* RbFe2F6 [I4_1]: DFT-r2SCAN volume 15.5 Å³/atom; vs lab value: RbFe2F6 (Pnma): volume = 14.78 Å³/atom (296 K, diffraction)
* NbTeBr3 [P2/c]: r²SCAN+D4 volume 30.6 Å³/atom
* MnPtF6 [R-3]: r²SCAN+U volume 13.2 Å³/atom; vs lab value: volume = 13.30 Å³/atom (diffraction)
* CsMoO3Cl [Pnma]: DFT-r2SCAN volume 22.9 Å³/atom
* K2PdC2 [P-3m1]: DFT-r2SCAN volume 23.8 Å³/atom
* Rb2AgFeCl6 [P-3m1]: r²SCAN+U+rVV10 volume 26.8 Å³/atom
* Sr2HgF6 [P-62m]: r²SCAN+rVV10 volume 13.7 Å³/atom
* lead pyrosulfate [C2/c]: r²SCANh volume 16.6 Å³/atom
* Ga2SO2F4(SO4)2 [Cm]: r²SCAN+rVV10 volume 12.5 Å³/atom
* Eu3IF5 [P-6m2]: r²SCAN+rVV10 volume 17.4 Å³/atom
* LiCaP [P6_3/mmc]: LAK volume 19.3 Å³/atom
* YCuGe [P6_3/mmc]: DFT-r2SCAN volume 19.1 Å³/atom
* P3NF6 [P6_3/m]: r²SCAN+D4 volume 15.9 Å³/atom
* ScPtGe [Pnma]: DFT-r2SCAN volume 17.5 Å³/atom
* sodium yttrium fluoride [P3]: r²SCAN0 volume 11.8 Å³/atom
* B2AsP [I-42d]: DFT-HSE06 volume 12.5 Å³/atom
* thulium sesquisulfide [R-3]: DFT-r2SCAN volume 25.1 Å³/atom; vs lab value: Tm2S3 (R-3c): volume = 24.11 Å³/atom (diffraction)
* KNi4Te2Se [P4/mmm]: DFT-r2SCAN volume 20.1 Å³/atom
* RuIr2Zn [Cmcm]: DFT-PBE volume 14.3 Å³/atom
* Li2CuSb [F-43m]: DFT-r2SCAN volume 15.6 Å³/atom
* Rh5Ga3 [Pbam]: DFT-PBE volume 14.1 Å³/atom
* CrVF5 [C2/c]: r²SCAN+U volume 13.1 Å³/atom
* NaZnAs [P-6m2]: DFT-HSE06 volume 23.1 Å³/atom
* Zr3BeB5 [P-62m]: DFT-PBE volume 10.7 Å³/atom
* NbNiIr [Imm2]: DFT-r2SCAN volume 14.2 Å³/atom
* Na2AgSb [Cmcm]: r²SCAN+rVV10 volume 25.6 Å³/atom; vs lab value: volume = 26.50 Å³/atom (diffraction)
* MoTc4N3 [P-6m2]: DFT-PBEsol volume 10.7 Å³/atom
* iron(III) antimonate [I4_1/a]: r²SCAN+U volume 11.1 Å³/atom
* thortveitite-type calcium pyroarsenate [C2/m]: DFT-r2SCAN volume 14.4 Å³/atom
* CuFe3S5 [P2_1]: DFT-r2SCAN volume 20.0 Å³/atom
* WMnFe [Imma]: DFT-r2SCAN volume 12.6 Å³/atom
* nickel selenite [Pnma]: r²SCAN+U volume 11.0 Å³/atom